## Cu2GeS3 [Imm2], P substituting for S (next to 3 Cu and 1 Ge), 1 in 15
r²SCAN results
a: 3.722 angstrom
cell parameter along the b axis: 11.13 angstrom
lattice parameter c: 5.307 angstrom
average distance from the dopant site to its 4 nearest neighbors: 2.222 angstrom
change in average atomic volume: 0.119 %

## orthorhombic In2Ga5As2Sb5 [Imm2, #44], Te atom occupying an As lattice site (TeAs), site fraction 1/4
r²SCAN results
a: 4.391 angstrom
cell parameter along the b axis: 30.59 angstrom
lattice parameter c: 6.160 angstrom
average distance from the dopant site to its 4 nearest neighbors: 2.815 angstrom
change in average atomic volume: 2.890 %

## Lu2SiO5 [P21/c], Ge substituting for Si, 1 in 4
HSE results
a: 9.148 angstrom
cell parameter along the b axis: 6.655 angstrom
lattice parameter c: 6.685 angstrom
average distance from the dopant site to its 4 nearest neighbors: 1.749 angstrom
change in average atomic volume: 1.750 %

## orthorhombic Hf3AlN [Cmcm, #63], W atom occupying a Hf lattice site (WHf) (15-fold site), site fraction 1/18
r²SCAN results
a: 3.289 angstrom
cell parameter along the b axis: 11.27 angstrom
lattice parameter c: 8.826 angstrom
average distance from the dopant site to its 2 nearest neighbors: 2.229 angstrom
change in average atomic volume: -1.575 %

## Bi2Se2ClI [P3m1], Ge substituting for Bi (6-fold site), 1 in 8
r2SCAN+D3(BJ) results
a: 4.135 angstrom
lattice parameter c: 12.90 angstrom
average distance from the dopant site to its 6 nearest neighbors: 2.873 angstrom
change in average atomic volume: -1.231 %

## rhombohedral KAgF6 [R-3m, #166], Au atom occupying an Ag lattice site (AuAg), site fraction 1/4
r²SCAN results
a: 7.548 angstrom
lattice parameter c: 7.159 angstrom
average distance from the dopant site to its 6 nearest neighbors: 1.919 angstrom
change in average atomic volume: 0.503 %

## delafossite CuScO2 [R-3m]
HSE results
a: 3.223 angstrom
lattice parameter c: 17.05 angstrom
calculated density: 4.563 g/cm³
mean distance to the closest neighbouring atom: 1.903 angstrom
mean nearest-neighbour (NN) distance of scandium for a coordination number of 6: 2.117 angstrom
measured: a = 3.216, c = 17.089 Å (3-layer polytype, diffraction)

## IrNi3Si2 [Pmc21]
r²SCAN results
a: 3.640 angstrom
cell parameter along the b axis: 6.915 angstrom
lattice parameter c: 5.511 angstrom

## RuCo2Ni3Al6 [Pmm2], Cu substituting for Ni (next to 8 Al, 5 Ni and 1 Ru), 1 in 6
r²SCAN results
a: 2.940 angstrom
cell parameter along the b axis: 5.776 angstrom
lattice parameter c: 8.504 angstrom
average distance from the dopant site to its 14 nearest neighbors: 2.690 angstrom
change in average atomic volume: 0.764 %

## tetragonal ZrCuSiAs [P4/nmm, #129]
r²SCAN results
a: 3.649 angstrom
lattice parameter c: 9.728 angstrom
calculated density: 6.611 g/cm³
mean distance to the closest neighbouring atom: 2.588 angstrom
mean nearest-neighbour (NN) distance of silicon for a coordination number of 8: 2.699 angstrom
measured: a = 3.674, c = 9.571 Å (ZrCuSiAs type)

## wurtz-stannite MgCu2SiS4, Ru atom occupying a Si lattice site (RuSi), site fraction 1/4
r²SCAN results
a: 7.569 angstrom
cell parameter along the b axis: 6.417 angstrom
lattice parameter c: 6.181 angstrom
average distance from the dopant site to its 4 nearest neighbors: 2.239 angstrom
change in average atomic volume: 0.695 %

## tetragonal Ca4SnP [P4/mmm, #123]
r²SCAN results
a: 5.074 angstrom
lattice parameter c: 7.190 angstrom

## double perovskite Ca3ReO6, Nb atom occupying a Re lattice site (NbRe), site fraction 1/4
r²SCAN results
a: 5.533 angstrom
cell parameter along the b axis: 5.817 angstrom
lattice parameter c: 9.726 angstrom
average distance from the dopant site to its 6 nearest neighbors: 1.996 angstrom
change in average atomic volume: 0.545 %

## VRhAs, (100) film, about 12 Å thick
GGA-PBEsol results
remark: doubtful
a: 3.856 angstrom
cell parameter along the b axis: 7.211 angstrom
mean distance to the closest neighbouring atom: 2.383 angstrom
vertical distance between the top and bottom atoms: 10.24 angstrom

## cubic PoS2 [Fm-3m, #225]
r²SCAN results
a: 6.646 angstrom
calculated density: 6.180 g/cm³
mean distance to the closest neighbouring atom: 2.878 angstrom
mean nearest-neighbour (NN) distance of sulfur for a coordination number of 4: 2.878 angstrom

## tetragonal Cs2InCl5 [P4/mmm, #123]
r²SCAN results
a: 7.460 angstrom
lattice parameter c: 5.192 angstrom